At the HSEsol level, alpha-trisilicon tetranitride (+4.5% biaxial strain in (112̄0), no Poisson relaxation) shows a computed smallest direct gap of 5.664 eV. Experimentally, unstrained Si3N4 (P31c) has an optical gap of 5.6 eV (powder, diffuse reflectance edge). At the r²SCAN level, Ti2Ge5C7 (R3m) shows a computed smallest direct gap of 1.729 eV. According to GW (G0W0 from r2SCAN), Mg₂Cd₂HgTe₅ (R3m) ((0001)-plane biaxial strain: -3.6%) has a computed smallest direct gap of 1.473 eV. According to HSE12s+SOC, Cs₂PtS₂ (Immm) has a computed smallest direct gap of 2.682 eV, a hole mass (harmonic mean over directions) of 1.101 m_e, a shear modulus (Hill average) of 17.11 GPa, a Young's modulus (Hill average) of 44.17 GPa, a Poisson's ratio (Hill average) of 0.291 and a longitudinal speed of sound in a polycrystal of 3.114 km/s.